Relaxed structures from a DFT study of interstitial Fe in MoSe2 (P63/mmc)

They can include metastable forms and reference structures, such as a clean host or a free molecule. Learned potentials proposed many of the starting structures, and made any amorphous part.

A periodic cell (FeMo18Se36, atomic moments summing to 1.9 μB), relaxed in r2SCAN+rVV10 with forces of up to 0.18 eV/Å left:
55
Lattice="9.916 0 0 4.958 8.5875 0 0 0 13.0926" pbc="T T T"
Fe 3.254 1.888 0.509
Se 1.545 0.897 1.628
Se 5.014 0.955 1.642
Se 9.92 3.82 1.65
Se 3.328 3.866 1.644
Se 8.266 6.681 1.648
Se 11.574 6.683 1.646
Se 8.256 0.963 1.661
Se 6.618 3.823 1.652
Se 4.959 6.669 1.659
Mo 3.305 1.903 3.324
Mo 6.62 1.926 3.325
Mo 9.896 1.913 3.322
Mo 4.976 4.769 3.325
Mo 8.267 4.771 3.304
Mo 11.561 4.775 3.309
Mo 6.606 7.613 3.319
Mo 9.915 7.624 3.307
Mo 13.218 7.631 3.31
Se 1.657 0.956 4.962
Se 4.959 0.955 4.961
Se 8.264 0.952 4.98
Se 3.305 3.814 4.962
Se 6.63 3.828 4.982
Se 9.919 3.825 4.97
Se 4.957 6.681 4.979
Se 8.274 6.68 4.968
Se 11.571 6.682 4.968
Se 3.306 1.908 8.128
Se 6.624 1.914 8.121
Se 9.905 1.912 8.124
Se 4.971 4.777 8.122
Se 8.264 4.771 8.144
Se 11.554 4.777 8.123
Se 6.608 7.62 8.123
Se 9.916 7.616 8.121
Se 13.22 7.631 8.14
Mo 1.633 0.943 9.765
Mo 4.989 0.938 9.76
Mo 8.266 0.961 9.792
Mo 6.611 3.816 9.793
Mo 9.923 3.815 9.794
Mo 3.308 3.852 9.763
Mo 4.965 6.679 9.792
Mo 8.265 6.688 9.794
Mo 11.566 6.678 9.79
Se 3.316 1.91 11.369
Se 6.603 1.9 11.444
Se 9.922 1.899 11.447
Se 4.95 4.768 11.445
Se 11.575 4.77 11.447
Se 6.607 7.641 11.447
Se 9.919 7.637 11.447
Se 13.219 7.631 11.448
Se 8.262 4.769 11.452

A periodic cell (FeMo18Se36, atomic moments summing to 3.8 μB), relaxed in r2SCAN+rVV10:
55
Lattice="9.916 0 0 4.958 8.5875 0 0 0 13.0926" pbc="T T T"
Se 1.648 0.954 1.647
Se 4.961 0.963 1.636
Se 8.272 0.954 1.649
Se 3.312 3.821 1.638
Se 6.607 3.82 1.64
Se 9.916 3.821 1.637
Se 4.958 6.696 1.646
Se 8.263 6.684 1.64
Se 11.57 6.686 1.644
Mo 3.318 1.917 3.305
Mo 6.6 1.912 3.308
Mo 9.914 1.921 3.315
Mo 4.954 4.767 3.309
Mo 8.261 4.77 3.296
Mo 11.569 4.766 3.295
Mo 6.618 7.631 3.317
Mo 9.91 7.642 3.297
Mo 13.213 7.632 3.319
Se 1.661 0.964 4.963
Se 4.961 0.961 4.962
Se 8.262 0.964 4.967
Se 3.311 3.821 4.962
Se 6.608 3.82 4.959
Se 9.917 3.829 4.959
Se 4.962 6.681 4.967
Se 8.272 6.677 4.961
Se 11.56 6.678 4.959
Se 3.314 1.91 8.127
Se 6.601 1.91 8.125
Se 9.912 1.906 8.119
Se 4.957 4.758 8.128
Se 8.265 4.768 8.127
Se 11.562 4.766 8.124
Se 6.611 7.624 8.12
Se 9.912 7.627 8.124
Se 13.213 7.623 8.123
Mo 4.964 0.946 9.789
Mo 1.661 0.955 9.768
Mo 8.256 0.957 9.769
Mo 3.305 3.822 9.791
Mo 6.613 3.817 9.79
Mo 9.919 3.821 9.777
Mo 4.96 6.667 9.771
Mo 8.274 6.675 9.778
Mo 11.555 6.671 9.78
Se 3.304 1.902 11.442
Se 6.611 1.904 11.446
Se 9.916 1.891 11.441
Se 4.958 4.767 11.449
Se 8.266 4.767 11.446
Se 11.562 4.766 11.448
Se 6.602 7.635 11.438
Se 9.912 7.624 11.45
Se 13.225 7.633 11.438
Fe 14.868 8.583 13.089

A periodic cell (FeMo18Se36, charge -2), relaxed in r2SCAN+rVV10:
55
Lattice="9.916 0 0 4.958 8.5875 0 0 0 13.0926" pbc="T T T"
Fe 3.287 1.896 0.595
Se 1.565 0.911 1.538
Se 5.034 0.932 1.543
Se 3.321 3.891 1.539
Se 8.262 0.972 1.649
Se 6.614 3.819 1.628
Se 9.922 3.818 1.63
Se 4.967 6.673 1.646
Se 8.267 6.685 1.631
Se 11.57 6.68 1.647
Mo 3.296 1.901 3.245
Mo 6.611 1.93 3.308
Mo 9.901 1.925 3.311
Mo 4.975 4.76 3.305
Mo 8.262 4.769 3.289
Mo 11.553 4.764 3.302
Mo 6.617 7.611 3.309
Mo 9.902 7.618 3.303
Mo 13.219 7.63 3.289
Se 1.679 0.97 4.925
Se 4.929 0.969 4.922
Se 3.305 3.785 4.922
Se 8.26 0.949 4.959
Se 6.622 3.825 4.963
Se 9.913 3.824 4.957
Se 4.952 6.68 4.957
Se 8.266 6.676 4.955
Se 11.577 6.684 4.953
Se 6.616 1.914 8.143
Se 9.906 1.911 8.142
Se 4.968 4.77 8.145
Se 11.559 4.772 8.145
Se 6.609 7.621 8.139
Se 9.915 7.623 8.142
Se 3.304 1.908 8.159
Se 8.265 4.769 8.16
Se 13.222 7.633 8.155
Mo 1.64 0.946 9.791
Mo 4.975 0.945 9.795
Mo 8.265 0.964 9.811
Mo 3.308 3.837 9.798
Mo 6.616 3.818 9.813
Mo 9.925 3.813 9.814
Mo 4.969 6.679 9.81
Mo 8.266 6.689 9.812
Mo 11.566 6.68 9.805
Se 3.297 1.904 11.497
Se 6.596 1.903 11.469
Se 9.928 1.897 11.471
Se 4.95 4.763 11.468
Se 8.267 4.771 11.474
Se 11.576 4.768 11.469
Se 6.61 7.645 11.471
Se 9.916 7.639 11.468
Se 13.22 7.632 11.466

A periodic cell (FeMo18Se36, charge -1, atomic moments summing to 1.1 μB), relaxed in r2SCAN+rVV10 with forces of up to 0.19 eV/Å left:
55
Lattice="9.916 0 0 4.958 8.5875 0 0 0 13.0926" pbc="T T T"
Fe 3.299 1.892 0.562
Se 1.518 0.903 1.572
Se 5.071 0.939 1.579
Se 6.62 3.825 1.648
Se 9.911 3.822 1.642
Se 3.324 3.885 1.605
Se 8.262 6.673 1.636
Se 11.576 6.678 1.644
Se 8.256 0.964 1.66
Se 4.955 6.67 1.651
Mo 3.302 1.899 3.263
Mo 6.625 1.934 3.329
Mo 9.892 1.923 3.32
Mo 4.983 4.767 3.322
Mo 8.264 4.772 3.303
Mo 11.551 4.769 3.305
Mo 6.608 7.611 3.306
Mo 9.91 7.621 3.294
Mo 13.217 7.63 3.303
Se 1.673 0.964 4.936
Se 4.936 0.962 4.937
Se 3.304 3.791 4.937
Se 8.264 0.95 4.979
Se 6.626 3.829 4.983
Se 9.915 3.824 4.97
Se 4.961 6.684 4.97
Se 8.269 6.686 4.957
Se 11.563 6.682 4.958
Se 3.305 1.908 8.148
Se 6.618 1.915 8.132
Se 9.905 1.914 8.131
Se 4.966 4.772 8.136
Se 11.561 4.775 8.137
Se 6.608 7.62 8.13
Se 9.917 7.622 8.133
Se 13.221 7.633 8.146
Se 8.266 4.772 8.15
Mo 1.631 0.942 9.776
Mo 4.982 0.94 9.779
Mo 8.265 0.962 9.8
Mo 3.307 3.842 9.787
Mo 6.615 3.819 9.801
Mo 9.923 3.816 9.803
Mo 4.964 6.679 9.801
Mo 8.265 6.687 9.802
Mo 11.568 6.68 9.799
Se 3.297 1.895 11.434
Se 6.604 1.904 11.454
Se 9.922 1.9 11.457
Se 4.953 4.768 11.456
Se 8.266 4.771 11.462
Se 11.573 4.772 11.459
Se 6.607 7.64 11.456
Se 9.918 7.636 11.457
Se 13.221 7.634 11.458

A periodic cell (FeMo18Se36, charge +1, atomic moments summing to 2.8 μB), relaxed in r2SCAN+rVV10 with forces of up to 0.26 eV/Å left:
55
Lattice="9.916 0 0 4.958 8.5875 0 0 0 13.0926" pbc="T T T"
Fe 3.306 1.876 0.474
Se 1.585 0.881 1.693
Se 5.024 0.887 1.693
Se 8.263 0.926 1.676
Se 6.617 3.786 1.669
Se 9.914 3.785 1.668
Se 3.31 3.853 1.693
Se 4.963 6.64 1.675
Se 8.265 6.641 1.668
Se 11.567 6.643 1.67
Mo 3.3 1.867 3.344
Mo 6.621 1.887 3.34
Mo 9.898 1.884 3.341
Mo 4.976 4.736 3.34
Mo 8.263 4.734 3.324
Mo 11.548 4.739 3.338
Mo 6.612 7.574 3.34
Mo 9.911 7.575 3.338
Mo 13.217 7.593 3.328
Se 1.652 0.918 4.987
Se 4.958 0.918 4.985
Se 8.262 0.914 4.995
Se 3.306 3.78 4.985
Se 6.622 3.788 4.999
Se 9.91 3.785 4.997
Se 4.954 6.644 4.995
Se 8.264 6.637 4.996
Se 11.572 6.645 4.996
Se 3.305 1.908 8.109
Se 6.626 1.914 8.108
Se 9.899 1.912 8.109
Se 4.972 4.78 8.109
Se 8.264 4.771 8.133
Se 11.555 4.781 8.108
Se 6.605 7.615 8.108
Se 9.919 7.615 8.107
Se 13.22 7.632 8.131
Mo 1.623 0.937 9.742
Mo 4.994 0.936 9.742
Mo 3.307 3.859 9.744
Mo 8.265 0.961 9.782
Mo 6.609 3.817 9.78
Mo 9.925 3.816 9.78
Mo 4.965 6.679 9.782
Mo 8.266 6.69 9.779
Mo 11.566 6.679 9.781
Se 3.304 1.906 11.296
Se 6.605 1.901 11.432
Se 9.919 1.9 11.432
Se 4.951 4.769 11.433
Se 8.264 4.771 11.436
Se 11.573 4.77 11.435
Se 6.606 7.638 11.432
Se 9.918 7.637 11.434
Se 13.219 7.631 11.439

A periodic cell (FeMo18Se36, charge +2, atomic moments summing to 3.9 μB), relaxed in r2SCAN+rVV10:
{"group": "P-1", "cell": {"a": 9.916, "b": 9.916, "c": 13.093, "alpha": 90.0, "beta": 90.0, "gamma": 120.0}, "sites": [["Fe", "1e", 0.5, 0.5, 0], ["Mo", "2i", 0.0537, 0.2762, 0.2516], ["Mo", "2i", 0.0555, 0.6105, 0.2521], ["Mo", "2i", 0.0557, 0.9447, 0.252], ["Mo", "2i", 0.276, 0.3883, 0.747], ["Mo", "2i", 0.2767, 0.0543, 0.7484], ["Mo", "2i", 0.2768, 0.7236, 0.7485], ["Mo", "2i", 0.3879, 0.6118, 0.2539], ["Mo", "2i", 0.3886, 0.2769, 0.2524], ["Mo", "2i", 0.3895, 0.9447, 0.2521], ["Se", "2i", 0.0542, 0.2769, 0.8745], ["Se", "2i", 0.0542, 0.2769, 0.621], ["Se", "2i", 0.0547, 0.6106, 0.8753], ["Se", "2i", 0.055, 0.9444, 0.8751], ["Se", "2i", 0.0554, 0.9438, 0.6213], ["Se", "2i", 0.0555, 0.6117, 0.6214], ["Se", "2i", 0.2769, 0.3883, 0.3788], ["Se", "2i", 0.2777, 0.3909, 0.1267], ["Se", "2i", 0.2777, 0.7234, 0.3794], ["Se", "2i", 0.2782, 0.723, 0.1257], ["Se", "2i", 0.2783, 0.0558, 0.1254], ["Se", "2i", 0.2786, 0.0564, 0.3788], ["Se", "2i", 0.3866, 0.61, 0.874], ["Se", "2i", 0.3874, 0.9437, 0.6214], ["Se", "2i", 0.3876, 0.2763, 0.6211], ["Se", "2i", 0.3878, 0.6114, 0.6216], ["Se", "2i", 0.3884, 0.9445, 0.8749], ["Se", "2i", 0.3893, 0.2777, 0.873]]}

A periodic cell (FeMo38Se76, charge +2, atomic moments summing to 3.9 μB), relaxed in r2SCAN+rVV10:
115
Lattice="-11.5687 -8.5875 0 -13.2214 5.725 0 -6.6107 0 -13.0926" pbc="T T T"
Se -24.796 -4.761 -11.462
Se -21.494 -4.753 -11.466
Se -18.174 -4.763 -11.46
Se -14.86 -4.756 -11.463
Se -26.427 -1.901 -11.46
Se -23.136 -1.903 -11.466
Se -19.83 -1.912 -11.464
Se -16.521 -1.91 -11.463
Se -13.217 -1.897 -11.465
Se -9.916 -1.907 -11.463
Se -21.485 0.943 -11.465
Se -18.171 0.941 -11.46
Se -24.782 0.961 -11.464
Se -14.881 0.959 -11.462
Se -11.586 0.964 -11.466
Se -16.521 3.817 -11.452
Se -16.507 -7.639 -11.429
Se -8.271 0.967 -11.449
Se -19.81 3.808 -11.435
Mo -18.175 -6.663 -9.789
Mo -14.849 -6.661 -9.8
Mo -26.443 -3.809 -9.796
Mo -23.14 -3.808 -9.805
Mo -19.832 -3.818 -9.802
Mo -16.52 -3.816 -9.801
Mo -13.213 -3.805 -9.806
Mo -21.484 -0.956 -9.804
Mo -18.175 -0.96 -9.803
Mo -14.871 -0.95 -9.804
Mo -8.269 -0.957 -9.795
Mo -24.782 -0.948 -9.803
Mo -11.564 -0.943 -9.805
Mo -23.129 1.912 -9.804
Mo -19.83 1.885 -9.801
Mo -16.529 1.91 -9.796
Mo -13.228 1.916 -9.804
Mo -9.936 1.926 -9.807
Mo -18.161 4.764 -9.769
Se -16.513 -7.619 -8.136
Se -21.491 -4.765 -8.143
Se -18.176 -4.762 -8.136
Se -14.86 -4.759 -8.14
Se -11.562 -4.762 -8.145
Se -26.432 -1.896 -8.137
Se -23.135 -1.904 -8.141
Se -19.831 -1.91 -8.144
Se -16.521 -1.907 -8.142
Se -13.215 -1.899 -8.145
Se -9.916 -1.904 -8.141
Se -21.482 0.949 -8.141
Se -18.181 0.945 -8.138
Se -14.873 0.955 -8.141
Se -11.573 0.966 -8.144
Se -8.273 0.964 -8.149
Se -19.834 3.806 -8.138
Se -16.513 3.812 -8.125
Se -13.22 3.823 -8.141
Se -18.181 -6.686 -4.952
Se -14.888 -6.675 -4.968
Se -11.567 -6.668 -4.955
Se -16.527 -3.817 -4.952
Se -13.22 -3.808 -4.955
Se -9.919 -3.812 -4.952
Se -21.485 -0.959 -4.952
Se -14.88 -0.955 -4.95
Se -8.266 -0.958 -4.952
Se -4.969 -0.966 -4.956
Se -16.541 1.897 -4.953
Se -13.225 1.9 -4.957
Se -9.91 1.903 -4.95
Se -14.888 4.757 -4.957
Se -23.128 -3.826 -4.944
Se -19.828 -3.828 -4.949
Se -18.186 -0.964 -4.948
Se -11.57 -0.953 -4.949
Se -19.839 1.9 -4.948
Mo -13.24 -7.627 -3.323
Mo -21.465 -4.789 -3.286
Mo -18.173 -4.778 -3.289
Mo -14.872 -4.772 -3.297
Mo -8.272 -4.775 -3.289
Mo -11.571 -4.748 -3.292
Mo -23.132 -1.906 -3.298
Mo -19.837 -1.919 -3.288
Mo -16.529 -1.912 -3.289
Mo -13.226 -1.903 -3.29
Mo -9.917 -1.906 -3.289
Mo -6.619 -1.915 -3.29
Mo -18.188 0.943 -3.287
Mo -8.261 0.946 -3.288
Mo -4.958 0.947 -3.297
Mo -14.881 0.954 -3.292
Mo -11.569 0.956 -3.291
Mo -16.552 3.798 -3.293
Mo -13.226 3.801 -3.304
Se -11.591 -6.67 -1.658
Se -14.893 4.776 -1.664
Se -14.88 -6.68 -1.641
Se -23.13 -3.83 -1.644
Se -19.815 -3.827 -1.627
Se -16.52 -3.821 -1.631
Se -13.229 -3.804 -1.633
Se -9.916 -3.806 -1.628
Se -6.619 -3.823 -1.629
Se -21.485 -0.956 -1.63
Se -18.184 -0.965 -1.628
Se -14.88 -0.953 -1.63
Se -11.571 -0.951 -1.629
Se -8.265 -0.959 -1.627
Se -4.974 -0.961 -1.633
Se -16.541 1.894 -1.63
Se -13.227 1.901 -1.633
Se -9.907 1.891 -1.627
Se -6.605 1.899 -1.631
Fe 0 0 0

A periodic cell (FeMo38Se76, atomic moments summing to 1.9 μB), relaxed in r2SCAN+rVV10 with forces of up to 0.11 eV/Å left:
115
Lattice="-11.5687 -8.5875 0 -13.2214 5.725 0 -6.6107 0 -13.0926" pbc="T T T"
Fe -28.135 -0.965 -12.589
Se -16.634 -7.697 -11.46
Se -16.529 -1.898 -11.451
Se -14.872 0.953 -11.45
Se -24.786 -4.778 -11.45
Se -21.487 -4.768 -11.448
Se -18.182 -4.77 -11.448
Se -14.853 -4.707 -11.445
Se -26.387 -1.92 -11.446
Se -23.129 -1.902 -11.442
Se -19.83 -1.906 -11.45
Se -13.209 -1.902 -11.442
Se -9.913 -1.906 -11.442
Se -24.783 0.959 -11.439
Se -21.485 0.952 -11.444
Se -18.181 0.956 -11.45
Se -11.568 0.955 -11.45
Se -8.283 0.955 -11.444
Se -19.842 3.801 -11.442
Se -16.528 3.814 -11.448
Mo -18.204 -6.673 -9.779
Mo -14.88 -6.683 -9.763
Mo -26.441 -3.831 -9.785
Mo -23.138 -3.814 -9.788
Mo -19.83 -3.814 -9.791
Mo -16.537 -3.806 -9.788
Mo -13.194 -3.803 -9.765
Mo -21.478 -0.955 -9.784
Mo -18.177 -0.951 -9.79
Mo -14.871 -0.955 -9.789
Mo -8.263 -0.952 -9.782
Mo -24.769 -0.937 -9.768
Mo -11.566 -0.947 -9.783
Mo -23.133 1.91 -9.782
Mo -19.834 1.903 -9.783
Mo -16.525 1.908 -9.792
Mo -13.219 1.907 -9.789
Mo -9.924 1.911 -9.785
Mo -18.187 4.745 -9.775
Se -16.535 -7.638 -8.129
Se -21.484 -4.766 -8.131
Se -18.182 -4.764 -8.124
Se -14.873 -4.768 -8.131
Se -11.555 -4.763 -8.107
Se -26.44 -1.91 -8.131
Se -23.125 -1.912 -8.119
Se -19.825 -1.908 -8.129
Se -16.525 -1.902 -8.127
Se -13.218 -1.893 -8.117
Se -9.914 -1.905 -8.124
Se -21.482 0.951 -8.123
Se -18.175 0.954 -8.13
Se -14.874 0.955 -8.132
Se -11.571 0.959 -8.123
Se -8.275 0.957 -8.119
Se -19.838 3.808 -8.117
Se -16.522 3.809 -8.122
Se -13.218 3.813 -8.127
Se -11.59 -6.674 -4.97
Se -23.144 -3.839 -4.97
Se -19.825 -3.841 -4.971
Se -9.932 -3.799 -4.969
Se -21.483 -0.955 -4.974
Se -18.155 -0.949 -4.972
Se -19.815 1.924 -4.971
Se -18.177 -6.686 -4.942
Se -14.879 -6.679 -4.943
Se -16.523 -3.82 -4.944
Se -13.226 -3.813 -4.943
Se -14.867 -0.954 -4.941
Se -8.264 -0.95 -4.943
Se -4.954 -0.95 -4.942
Se -11.572 -0.949 -4.94
Se -16.521 1.91 -4.943
Se -13.224 1.903 -4.941
Se -9.917 1.902 -4.942
Se -14.877 4.768 -4.944
Mo -13.223 -7.632 -3.289
Mo -21.485 -4.767 -3.298
Mo -18.179 -4.775 -3.289
Mo -14.873 -4.772 -3.282
Mo -11.565 -4.773 -3.298
Mo -8.262 -4.738 -3.335
Mo -23.163 -1.925 -3.335
Mo -19.801 -1.926 -3.336
Mo -16.523 -1.907 -3.29
Mo -13.219 -1.908 -3.28
Mo -9.919 -1.907 -3.288
Mo -6.607 -1.908 -3.29
Mo -18.182 0.952 -3.298
Mo -14.874 0.952 -3.28
Mo -11.57 0.956 -3.279
Mo -8.263 0.955 -3.281
Mo -4.958 0.954 -3.28
Mo -16.527 3.816 -3.282
Mo -13.221 3.814 -3.288
Se -21.478 -0.953 -1.731
Se -14.871 -6.68 -1.622
Se -11.558 -6.686 -1.644
Se -23.137 -3.805 -1.643
Se -19.83 -3.806 -1.643
Se -16.528 -3.816 -1.627
Se -13.213 -3.823 -1.627
Se -9.905 -3.822 -1.643
Se -6.62 -3.822 -1.644
Se -18.187 -0.961 -1.644
Se -14.876 -0.958 -1.621
Se -11.566 -0.954 -1.621
Se -8.263 -0.957 -1.626
Se -4.96 -0.957 -1.622
Se -16.535 1.903 -1.626
Se -13.224 1.911 -1.621
Se -9.916 1.918 -1.626
Se -6.611 1.91 -1.622
Se -14.873 4.771 -1.626

A periodic cell (FeMo38Se76, charge -2), relaxed in r2SCAN+rVV10:
115
Lattice="-11.5687 -8.5875 0 -13.2214 5.725 0 -6.6107 0 -13.0926" pbc="T T T"
Fe -28.097 -0.954 -12.499
Se -16.605 -7.679 -11.578
Se -14.873 -4.682 -11.574
Se -26.366 -1.952 -11.574
Se -24.788 -4.779 -11.465
Se -21.484 -4.772 -11.468
Se -18.182 -4.767 -11.487
Se -23.13 -1.904 -11.462
Se -19.829 -1.907 -11.466
Se -16.533 -1.902 -11.462
Se -13.214 -1.902 -11.464
Se -9.919 -1.908 -11.466
Se -24.789 0.957 -11.484
Se -21.487 0.953 -11.467
Se -18.182 0.958 -11.468
Se -14.873 0.956 -11.468
Se -11.567 0.955 -11.47
Se -8.27 0.958 -11.463
Se -19.834 3.809 -11.464
Se -16.528 3.815 -11.485
Mo -14.875 -6.679 -9.857
Mo -18.189 -6.655 -9.806
Mo -26.456 -3.836 -9.806
Mo -23.137 -3.818 -9.812
Mo -19.832 -3.816 -9.813
Mo -16.551 -3.819 -9.805
Mo -13.199 -3.816 -9.805
Mo -21.48 -0.956 -9.805
Mo -14.873 -0.952 -9.812
Mo -8.265 -0.955 -9.812
Mo -24.781 -0.931 -9.804
Mo -18.18 -0.947 -9.805
Mo -11.568 -0.946 -9.805
Mo -23.138 1.909 -9.811
Mo -19.837 1.906 -9.805
Mo -16.527 1.909 -9.813
Mo -13.216 1.905 -9.806
Mo -9.921 1.907 -9.806
Mo -18.169 4.752 -9.805
Se -16.507 -7.621 -8.183
Se -21.482 -4.769 -8.152
Se -14.874 -4.794 -8.183
Se -26.465 -1.897 -8.183
Se -16.522 -1.907 -8.151
Se -9.916 -1.909 -8.151
Se -14.874 0.956 -8.152
Se -8.26 0.953 -8.15
Se -13.22 3.82 -8.15
Se -18.182 -4.767 -8.148
Se -11.567 -4.767 -8.146
Se -23.139 -1.911 -8.149
Se -19.828 -1.911 -8.148
Se -13.224 -1.907 -8.148
Se -21.489 0.953 -8.147
Se -18.178 0.959 -8.149
Se -11.568 0.957 -8.143
Se -19.834 3.82 -8.149
Se -16.527 3.813 -8.147
Se -11.582 -6.674 -4.95
Se -19.822 1.917 -4.95
Se -18.179 -6.683 -4.935
Se -14.878 -6.677 -4.934
Se -23.14 -3.83 -4.949
Se -19.831 -3.828 -4.946
Se -16.529 -3.817 -4.933
Se -13.225 -3.816 -4.932
Se -9.927 -3.809 -4.949
Se -21.486 -0.954 -4.934
Se -14.872 -0.954 -4.932
Se -11.573 -0.952 -4.932
Se -8.265 -0.955 -4.934
Se -4.956 -0.951 -4.934
Se -18.17 -0.95 -4.946
Se -16.525 1.909 -4.932
Se -13.223 1.906 -4.932
Se -9.917 1.906 -4.932
Se -14.874 4.772 -4.936
Mo -13.224 -7.63 -3.278
Mo -21.485 -4.768 -3.279
Mo -18.183 -4.775 -3.276
Mo -14.876 -4.771 -3.273
Mo -11.566 -4.773 -3.28
Mo -8.264 -4.747 -3.299
Mo -23.158 -1.921 -3.3
Mo -19.814 -1.918 -3.296
Mo -16.525 -1.904 -3.276
Mo -13.222 -1.907 -3.271
Mo -9.92 -1.909 -3.277
Mo -6.608 -1.909 -3.278
Mo -18.183 0.953 -3.279
Mo -14.874 0.953 -3.271
Mo -11.57 0.954 -3.271
Mo -8.263 0.953 -3.274
Mo -4.958 0.955 -3.273
Mo -16.525 3.819 -3.275
Mo -13.219 3.816 -3.277
Se -14.874 -6.679 -1.613
Se -11.563 -6.683 -1.623
Se -23.137 -3.808 -1.622
Se -19.832 -3.809 -1.621
Se -16.531 -3.815 -1.616
Se -13.219 -3.82 -1.614
Se -9.91 -3.821 -1.623
Se -6.619 -3.821 -1.622
Se -21.489 -0.954 -1.608
Se -18.186 -0.958 -1.621
Se -14.875 -0.954 -1.61
Se -11.568 -0.955 -1.612
Se -8.264 -0.958 -1.615
Se -4.958 -0.955 -1.614
Se -16.53 1.908 -1.615
Se -13.222 1.91 -1.612
Se -9.916 1.912 -1.614
Se -6.612 1.908 -1.612
Se -14.872 4.773 -1.614

A periodic cell (FeMo38Se76, charge -1, atomic moments summing to 1.1 μB), relaxed in r2SCAN+rVV10:
115
Lattice="-11.5687 -8.5875 0 -13.2214 5.725 0 -6.6107 0 -13.0926" pbc="T T T"
Fe -28.092 -0.952 -12.522
Se -16.66 -7.685 -11.51
Se -14.867 -4.68 -11.482
Se -26.319 -1.946 -11.503
Se -16.527 3.803 -11.455
Se -24.778 -4.786 -11.44
Se -21.487 -4.772 -11.431
Se -18.191 -4.763 -11.442
Se -23.12 -1.905 -11.426
Se -19.831 -1.908 -11.432
Se -16.533 -1.901 -11.436
Se -13.211 -1.904 -11.43
Se -9.918 -1.909 -11.43
Se -21.486 0.95 -11.43
Se -14.872 0.949 -11.439
Se -24.778 0.962 -11.438
Se -18.184 0.951 -11.438
Se -11.569 0.951 -11.434
Se -8.286 0.956 -11.43
Se -19.847 3.799 -11.439
Mo -18.208 -6.66 -9.769
Mo -14.873 -6.682 -9.823
Mo -26.444 -3.84 -9.789
Mo -23.139 -3.818 -9.775
Mo -19.835 -3.815 -9.772
Mo -16.553 -3.81 -9.772
Mo -13.19 -3.812 -9.763
Mo -21.477 -0.956 -9.766
Mo -18.179 -0.952 -9.772
Mo -14.874 -0.957 -9.777
Mo -8.265 -0.955 -9.775
Mo -24.765 -0.93 -9.761
Mo -11.568 -0.95 -9.768
Mo -23.134 1.909 -9.769
Mo -19.835 1.904 -9.773
Mo -16.527 1.905 -9.784
Mo -13.22 1.903 -9.775
Mo -9.927 1.906 -9.768
Mo -18.18 4.745 -9.788
Se -16.512 -7.628 -8.153
Se -21.488 -4.77 -8.113
Se -18.185 -4.768 -8.108
Se -14.876 -4.795 -8.145
Se -11.559 -4.765 -8.099
Se -26.461 -1.904 -8.149
Se -23.133 -1.912 -8.105
Se -19.826 -1.91 -8.109
Se -16.525 -1.908 -8.112
Se -13.223 -1.905 -8.109
Se -9.914 -1.907 -8.111
Se -21.482 0.954 -8.109
Se -18.176 0.957 -8.117
Se -14.878 0.953 -8.12
Se -11.575 0.955 -8.107
Se -8.268 0.953 -8.109
Se -19.827 3.818 -8.117
Se -16.527 3.815 -8.127
Se -13.229 3.816 -8.119
Se -18.177 -6.685 -4.925
Se -14.879 -6.679 -4.926
Se -11.588 -6.674 -4.948
Se -23.142 -3.837 -4.948
Se -19.828 -3.836 -4.947
Se -16.525 -3.819 -4.927
Se -13.225 -3.815 -4.925
Se -9.926 -3.806 -4.943
Se -21.485 -0.956 -4.939
Se -18.162 -0.95 -4.946
Se -14.869 -0.955 -4.924
Se -11.57 -0.953 -4.922
Se -8.263 -0.954 -4.924
Se -4.955 -0.952 -4.924
Se -19.821 1.918 -4.943
Se -16.523 1.909 -4.924
Se -13.223 1.903 -4.923
Se -9.916 1.902 -4.924
Se -14.877 4.769 -4.927
Mo -13.225 -7.631 -3.271
Mo -21.485 -4.77 -3.276
Mo -18.18 -4.774 -3.27
Mo -14.874 -4.773 -3.265
Mo -11.566 -4.773 -3.275
Mo -8.263 -4.746 -3.298
Mo -23.166 -1.927 -3.306
Mo -19.805 -1.926 -3.304
Mo -16.524 -1.907 -3.27
Mo -13.22 -1.909 -3.262
Mo -9.917 -1.91 -3.266
Mo -6.608 -1.91 -3.268
Mo -18.182 0.951 -3.275
Mo -14.874 0.952 -3.262
Mo -11.569 0.954 -3.261
Mo -8.262 0.953 -3.264
Mo -4.957 0.954 -3.262
Mo -16.526 3.816 -3.264
Mo -13.221 3.813 -3.27
Se -21.488 -0.968 -1.664
Se -14.872 -6.68 -1.603
Se -11.563 -6.686 -1.621
Se -23.139 -3.81 -1.62
Se -19.832 -3.81 -1.619
Se -16.528 -3.816 -1.607
Se -13.216 -3.822 -1.607
Se -9.908 -3.824 -1.616
Se -6.618 -3.823 -1.616
Se -18.187 -0.961 -1.619
Se -14.876 -0.957 -1.603
Se -11.567 -0.956 -1.602
Se -8.262 -0.957 -1.605
Se -4.958 -0.956 -1.604
Se -16.532 1.905 -1.607
Se -13.223 1.909 -1.603
Se -9.915 1.913 -1.606
Se -6.611 1.909 -1.604
Se -14.872 4.772 -1.608
